When trigonal Mg2Al2Se3Te2 (P-3m1, No. 164) is calculated with rVV10, the lowest q = 0 optical phonon frequency ν_opt (minus sign if imaginary) is 29.85 1/cm.
When cubic Sc4C3 (I-43d, No. 220) is calculated with PBEsol, the cell volume per atom is 13 A^3/atom.
We ran PET-OMat-S (machine-learned potential) on a neutral missing N atom (site 3 of 4) in orthorhombic TaW3N4 (Pmm2, No. 25) (32-atom supercell, referenced to the pure elements) and found that its formation energy E_f is 1.6 eV.
We ran r2SCAN+SOC on a Sb-for-Sn substitution in monoclinic HfTaSn2S8 (C2/m, No. 12) (1/4 substitution) and found that its density of electronic states g(E) within roughly 0.4 eV on either side of the Fermi level is 0.298 states/eV per atom.
When the (110) surface of cubic CaLaPdAu (F-43m, No. 216) (12.7 Å thin film) is calculated with HSE06 (remark: doubtful), the density of electronic states g(E) within roughly 0.2 eV on either side of the Fermi level is 0.617 states/eV per atom.
We ran r2SCAN+SOC on Mg substituting for Ag (site 1 of 2) in Ag3BiSe4 (I-42m) (1 in 12) (remark: doubtful: it includes the strain energy of another functional's geometry) and found that its energy of substitution is -2.6 eV.
We ran HSE06 on In substituting for Mn in K2MnCl4Br2 (I4/mmm) (1 in 4) and found that its theoretical widest band gap in the vicinity of the Fermi level is 1.388 eV, its theoretical highest occupied to lowest unoccupied eigenvalue gap is 0.000 eV, its total spin magnetic moment of the cell is 8 Bohr magnetons and its largest on-site spin moment is 3.329 Bohr magnetons.
We ran r2SCAN on trigonal Cs2FeF6 (P-3m1, No. 164) and found that its density of electronic states g(E) within roughly 0.2 eV on either side of the Fermi level is 0.607 states/eV per atom, its spin polarization near the Fermi level is 100 % and its largest on-site spin moment is 3.389 Bohr magnetons.
We ran PBEsol on the (010) surface of monoclinic SrYAgSe3 (P2_1/m, No. 11) (8.2 Å thin film) and found that its VBM depth below vacuum is 5.2 eV.
We ran WC on orthorhombic ZnSn4 (Ccce, No. 68) (remark: doubtful) and found that its density of electronic states g(E) within roughly 0.2 eV on either side of the Fermi level is 0.397 states/eV per atom.
When a neutral missing Tl atom (next to 3 Cl and 1 S) in monoclinic Tl3SCl (C2/m, No. 12) (30-atom supercell, referenced to the pure elements) is calculated with r2SCAN+rVV10, the formation energy E_f is 1.0 eV.
We ran PBEsol on a Br-for-Se substitution (next to 2 Cu and 2 Ge) in orthorhombic Cu2GeSe3 (1/15 substitution) (remark: doubtful: it relaxed to a cell whose proportions differ from the given one's by over 8%) and found that its energy of substitution is 0.5 eV.
We ran EAM (force field) on triclinic CoPt4Cu5 (P-1, No. 2) and found that its cell volume per atom is 12 A^3/atom.
When rhombohedral Ru2PtNiAl4 (R-3m, No. 166) is calculated with MS-B86bl (remark: doubtful: it includes the strain energy of another functional's geometry), the ΔE_f is -0.9 eV per atom.
We ran rev-vdW-DF2 on trigonal Hf2TiSe6 (P-31m, No. 162) and found that its ΔE_f is -1.3 eV per atom.
We ran r2SCAN on tetragonal LaNiBN (P4/nmm, No. 129) and found that its cell volume per atom is 13 A^3/atom. In the lab, it shows a volume of 13.29 Å³/atom (diffraction).
When a P-for-Se substitution (site 4 of 4) in hexagonal VMo2NbSe8 (P-6m2, No. 187) (1/24 substitution) is calculated with PBEsol+DMFT, the largest paramagnetic-state d-shell local moment at long times is 0.639 Bohr magnetons and the max. instantaneous d moment is 1.902 Bohr magnetons.
We ran WC on the (100) surface of triclinic Nb4Ru5Ir (P-1, No. 2) (8.9 Å thin film) and found that its density of electronic states g(E) within roughly 0.2 eV on either side of the Fermi level is 0.748 states/eV per atom.
When a neutral Ni vacancy (next to 2 Ag, 7 Co and 3 Ni) in Co4Ni3Ag (P2/m) (32-atom cell) is calculated with r2SCAN, the density of electronic states g(E) within roughly 0.4 eV on either side of the Fermi level is 0.899 states/eV per atom, the spin polarization near the Fermi level is -69.41 %, the total spin magnetic moment of the cell is 38.21 Bohr magnetons and the largest on-site spin moment is 2.085 Bohr magnetons.
We ran r2SCAN on the (010) surface of In3Al2P5 (Cm) (4.0 Å film) and found that its surface energy σ is 0.7 J m-2.
We ran r2SCAN on neutral O at an interstitial site in tetragonal Ca4CuGa (I422, No. 97) (24-atom supercell, referenced to the pure elements) and found that its formation energy E_f is -5.4 eV.
When a (11-20) film of V2AlC (approximately 7 Å thick, indexed in the ordered unit cell, with Sn on the outermost Al sites) is calculated with r2SCAN, the density of electronic states g(E) within roughly 0.2 eV on either side of the Fermi level is 0.661 states/eV per atom.
When the (010) surface of Pt2GeSi (Pmc21) (12.0 Å film) is calculated with HSE06, the electron work function is 4.6 eV.
We ran vdW-DF3-opt1 on trigonal ordered PdSe0.25S1.75 (P3m1, No. 156) (remark: doubtful: it includes the strain energy of another functional's geometry) and found that its ΔE_f is -0.3 eV per atom.